Calculated properties

AlLaBaO$_{4}$ (No. 19) by an estimate of Ce³⁺'s light (r2SCAN+U ΔSCF and a learned potential's force constants, scaled to measurement) => estimated Ce³⁺ 5d→4f emission energy 2.92 eV
Zr$_{3}$Ba$_{4}$O$_{10}$ (No. 139) by an estimate of Ce³⁺'s light (PBEsol ΔSCF and a learned potential's force constants, scaled to measurement) => estimated Ce³⁺ 5d→4f emission energy 3.37 eV
Sr$_{2}$MgB$_{2}$O$_{6}$ (No. 12) by an estimate of Ce³⁺'s light (r2SCAN+U ΔSCF and a learned potential's force constants, scaled to measurement) => estimated Ce³⁺ 5d→4f emission energy 2.83 eV
BaMgO2 (P3121) by an estimate of Ce³⁺'s light (r2SCAN+U ΔSCF and a learned potential's force constants, scaled to measurement) => estimated Ce³⁺ 5d→4f emission energy 3.15 eV